Compound  Space group  System  Theory  Volume [Å³/atom]  experiment
AuPd5Sn3  P6_3/mcm  -  PET-OMAD-S (machine-learned potential)  17  -
CuFeNi2Pt  Cm  R3m ordering, 40% unlike pairs  EAM (force field)  12  -
Ag2HgSSiTe3  Cm  -  PBEsol  28  -
strontium pyrovanadate  C2/m  -  HSE06  17  Sr2V2O7 (P41): volume 14.50 Å³/atom (diffraction)
TeO2Cl2  P4/mmm  -  r2SCAN+D3(BJ)  22  -
Al2Lu4PdPt  Pmm2  -  r²SCAN  22  -
CuGaSr2  R3m  -  r²SCAN  34  -
BrCsF2  P6_3/mmc  -  PET-MAD-S 1.6 (machine-learned potential)  31  -
Ga2Zr3  P4/mbm  -  r²SCAN  20  volume 19.94 Å³/atom (diffraction)
orthorhombic calcium zirconate  Pnma  under an applied pressure of 4 GPa  rigid-ion Morse (force field)  13  CaZrO3 (Pnma) at ambient pressure: volume 12.87 Å³/atom (diffraction)
InIrLi2  I4/mmm  -  r²SCAN  15  InIrLi2 (Fm-3m): volume 17.01 Å³/atom (diffraction)
ordered CuIn0.5Al0.5S1.5Te0.25Se0.25  P1  under an applied pressure of 0.5 GPa  PBEsol  21  -
Os2Y  Fd-3m  -  PBEsol  18  -
HfMo3N6V2  P3m1  -  PBEsol  10  -
AlAs5BGa3  R3m  -  BEEF-vdW  22  -
Ag3As2O8Sc  C2/m  under biaxial strain of +2.4% in the (100) plane  HSE06  14  -
Mo3Ti5  P4/mmm  -1.5% strain applied along the [001] axis  MS-B86bl  16  -
BeTe2Zn  P-4m2  under biaxial strain of -0.75% in the (001) plane  PET-OMat-S+D3(BJ) (machine-learned potential)  25  -
ordered Ta2In0.5Ga0.5  C2/m  under biaxial strain of +2% in the (001) plane  r²SCAN  18  -
HfTi3Co2Au2  Cm  -  r²SCAN  16  -
Co2PtV3  P4/mmm  -  PBEsol  12  -
SrZnO2  R-3m  +1% biaxial strain in the (10-10) plane  vdW-DF2  20  unstrained SrZnO2 (Pnma): volume 13.90 Å³/atom (diffraction)
Ir3TiY2  P4/mmm  -  LDA  17  -
AgNb3Ru4  I4/mmm  -  PBEsol  15  -